- Ge$_{2}$Sb$_{2}$Se$_{5}$ (space group P$\bar{3}$m1), 2D slab, 2-layer-thick film: r2SCAN+rVV10 E$_{vac}$ − E$_{VBM}$ 5.04 eV
- HfZrO4 (space group Pmmn), (100) surface, 7.1 Å film: r²SCAN E$_{vac}$ − E$_{VBM}$ 6.09 eV
- chalcopyrite CGSe (110) surface, film 4.0 angstroms in thickness: GGA-PBE E$_{vac}$ − E$_{VBM}$ 5.57 eV
- w-boron nitride (10$\bar{1}$0) surface, film 11.0 angstroms in thickness: GGA-PBE E$_{vac}$ − E$_{VBM}$ 6.53 eV
- tetragonal yttrium oxide chloride (100) surface, film 3.9 angstroms in thickness: PBE0@PBE E$_{vac}$ − E$_{VBM}$ 8.81 eV
- AlGaInSb$_{3}$ (100) surface (space group Imm2), film 8.9 angstroms in thickness: GGA-PBE E$_{vac}$ − E$_{VBM}$ 4.63 eV
- ordered In$_{0.25}$Ga$_{0.25}$Al$_{0.5}$N (100) surface (space group I$\bar{4}$), film 6.9 angstroms in thickness: HSE06@PBE E$_{vac}$ − E$_{VBM}$ 5.50 eV
- ordered Sc$_{0.5}$In$_{0.5}$N (001) surface (space group I4$_{1}$/amd), film 9.1 angstroms in thickness: optB86b-vdW E$_{vac}$ − E$_{VBM}$ 3.98 eV
- InBi$_{2}$SbTe$_{6}$ (space group Pm), 2D slab, 2-layer-thick film: PBE+D3 (remark: doubtful) E$_{vac}$ − E$_{VBM}$ 5.07 eV
- ordered Sn$_{0.5}$Si$_{0.5}$O$_{2}$ (010) surface (space group Cmmm), film 9.7 angstroms in thickness: GGA-PBE E$_{vac}$ − E$_{VBM}$ 6.92 eV
- BiSnSbTe$_{4}$ (space group R3m), 2D slab, 2-layer-thick film: vdW-DF-cx (remark: doubtful) E$_{vac}$ − E$_{VBM}$ 4.84 eV
- SnAg$_{3}$P$_{7}$ (010) surface (space group P2$_{1}$/m), film 16.5 angstroms in thickness: r2SCAN+D3(BJ) E$_{vac}$ − E$_{VBM}$ 5.27 eV
- InBiSe$_{3}$, 2D slab, biaxial strain ε$_{∥}$ = -0.8%: GGA-PBE (remark: doubtful) E$_{vac}$ − E$_{VBM}$ 6.09 eV
- wurtzite boron monophosphide (10$\bar{1}$0) surface (space group P6$_{3}$mc), film 11.0 angstroms in thickness: GGA-PBE E$_{vac}$ − E$_{VBM}$ 5.00 eV
- ordered In$_{0.25}$Ga$_{0.75}$Te, 2D slab: r²SCAN E$_{vac}$ − E$_{VBM}$ 5.55 eV
- Sc$_{3}$C$_{2}$F (11$\bar{2}$0) surface (space group P$\bar{3}$m1), film 6.6 angstroms in thickness: GGA-PBEsol E$_{vac}$ − E$_{VBM}$ 3.27 eV
- CdZn4Se5 (space group I-4m2), (100) surface, 6.1 Å film: vdW-DF-cx E$_{vac}$ − E$_{VBM}$ 5.52 eV
- ordered HgS$_{0.5}$Se$_{0.5}$ (11$\bar{2}$0) surface (space group P3m1), film 4.3 angstroms in thickness: GGA-PBEsol E$_{vac}$ − E$_{VBM}$ 5.50 eV
- Cs$_{2}$SnI$_{6}$ (dicesium tin hexaiodide) (space group Fm$\bar{3}$m), (111) surface, film 13.3 angstroms in thickness: GGA-PBEsol E$_{vac}$ − E$_{VBM}$ 5.62 eV; vs observed: Cs2SnI6 (Fm-3m): ionisation energy = 5.92 eV (approximate value, X-ray photoelectron spectroscopy)
- rock salt sodium bromide (110) surface, film 8.4 angstroms in thickness: GGA-PBE E$_{vac}$ − E$_{VBM}$ 6.03 eV
- HfSSe, sheet: GGA-PBE E$_{vac}$ − E$_{VBM}$ 5.81 eV
- InSc$_{2}$YN$_{4}$ (100) surface (space group I$\bar{4}$m2), film 11.7 angstroms in thickness: GGA-PBE E$_{vac}$ − E$_{VBM}$ 3.73 eV
- beta-zirconium chloronitride, 2D slab, 2-layer-thick film: rev-vdW-DF2 E$_{vac}$ − E$_{VBM}$ 6.77 eV
- BiSbTe$_{3}$, neutral antimony-on-bismuth antisite in a sheet, supercell size: 35 atoms: HSE03 E$_{vac}$ − E$_{VBM}$ 5.48 eV
- Na2ZnHfO4 (space group C2/m), (010) surface, 4.7 Å film: GGA-PBEsol E$_{vac}$ − E$_{VBM}$ 4.04 eV
- LuNbO4 (space group I41/amd), (110) surface, 10.1 Å film: GGA-PBEsol E$_{vac}$ − E$_{VBM}$ 7.43 eV
- baddeleyite (zirconium(IV) oxide), (010) surface, film 7.9 angstroms in thickness: GGA-PBE E$_{vac}$ − E$_{VBM}$ 3.69 eV
- NaZnSb (sodium zinc antimonide), slab model of the (100) surface, ≈11 Å thick, Na → Li substitution at the outermost Na sites: GGA-PBEsol E$_{vac}$ − E$_{VBM}$ 4.13 eV
- cadmoselite (cadmium(II) selenide), (10$\bar{1}$0) surface, film 3.7 angstroms in thickness: WC E$_{vac}$ − E$_{VBM}$ 5.57 eV; vs observed: CdSe (P63mc): ionisation energy = 6.62 eV (photoemission)
- wurtzite magnesium selenide (11$\bar{2}$0) surface, film 10.5 angstroms in thickness: GGA-PBEsol E$_{vac}$ − E$_{VBM}$ 6.27 eV
- β-gallium sesquioxide (100) surface (space group C2/m), film 17.9 angstroms in thickness: HSE06@PBE E$_{vac}$ − E$_{VBM}$ 8.39 eV
- PbCaF$_{4}$ (010) surface (space group P2$_{1}$/m), film 7.5 angstroms in thickness: GGA-PBEsol E$_{vac}$ − E$_{VBM}$ 6.66 eV